Compound, Space group, System, Theory, Remark, Result, experiment
ordered W0.25Mo0.75O3, -, "two-dimensional crystal, +2% uniaxial strain in its plane, at right angles to a shortest lattice vector", r²SCAN, -, resulting in-plane strain in the transverse direction -0.178 %, -
Li3Mn3SbO8, C2/m, +2.4% biaxial strain in the (001) plane, GGA-PBEsol, -, maximum spin magnetic moment on a single atom 4.328 μ_B; energy difference ΔE with respect to the unstrained lattice 5.894 meV/atom; mean biaxial stress (tension positive) 3.928 GPa, -
HfSiO4, P21, "-3% biaxial strain in the (001) plane, other dimensions held", B3LYP+D3(BJ), doubtful: it includes the strain energy of another functional's geometry, energy difference ΔE with respect to the unstrained lattice -4.742 meV/atom, -
CdCo3O4, Cm, -, PET-OMat-S (machine-learned potential), not the ground state, G_VRH 27.56 GPa; Young's modulus (Voigt–Reuss–Hill average) 76.63 GPa; polycrystalline Poisson's ratio ν (Hill average) 0.390; polycrystalline longitudinal sound velocity 5.281 km s⁻¹; S-wave velocity of the polycrystalline material 2.240 km s⁻¹; Debye temperature ΘD from the average sound velocity 317.9 K, -
CoNi4Si10, Immm, -, GGA-PBEsol, -, average DOS within approximately ±0.4 eV of the Fermi level 0.223 states/eV per atom, -
Cs2HgF4, I4/mmm, at 2 GPa, GGA-PBEsol, -, calculated smallest valence-to-conduction band gap at the same k-point 3.410 eV, -
Hf2Ru3N5, I4/mmm, -, GGA-PBEsol, -, volume per atom 10.3 Å³ per atom, -
ordered CoNiGe0.5Si1.5, Pm, -, GFN1-xTB (tight binding), -, volume per atom 12.9 Å³ per atom, -
AlCu, P6_3/mmc, on the lattice of SnCu, GGA-PBE, -, average nearest-neighbor distance 2.636 Å; average Al-site bond length (6 nearest neighbors) 2.737 Å, -
GeTe, P6_3/mmc, -, optB88-vdW, -, G_VRH 28.89 GPa; Young's modulus (Voigt–Reuss–Hill average) 72.03 GPa; energy difference ΔE with respect to the R3m phase 70.78 meV/atom; polycrystalline Poisson's ratio ν (Hill average) 0.247; polycrystalline longitudinal sound velocity 3.817 km s⁻¹; S-wave velocity of the polycrystalline material 2.213 km s⁻¹, "GeTe (R3m): shear modulus = 23.4 GPa (ultrasonic pulse-echo time of flight), Poisson's ratio = 0.27 (resonant ultrasound spectroscopy at room temperature), longitudinal speed of sound = 3.3 km/s (polycrystal, resonant ultrasound spectroscopy); GeTe (rhombohedral, R3m): Young's modulus = 58.5 GPa (ceramic, 300 K, derived from ultrasonic sound velocities), transverse speed of sound = 1.959 km/s (ceramic, 300 K, ultrasonic flaw detector)"
In2BAlN4, Pm, -, PBE0@PBE, -, calculated smallest valence-to-conduction band gap at the same k-point 2.568 eV, -
InAl2P3, P3m1, -, HSE, -, calculated Eg 2.06 eV, -
ordered Na0.5Li0.5NbS3, R32, -, GGA-PBE, -, volume per atom 20.5 Å³ per atom, -
TaVO5, I4mm, -, RPBE, doubtful: the gap is so narrow that the bands may be crossed or inverted, calculated Eg 0.12 eV, -
rock-salt CsF, -, "+3% biaxial strain in the (001) plane, other dimensions held", GGA-PBEsol, -, minimum optical phonon frequency ω_min at the Γ point (imaginary modes negative) 79.37 1/cm, -
Cr3MnSe4, P2/m, +3.6% uniaxial strain along [100], GGA-PBEsol, -, volume per atom 16.6 Å³ per atom, -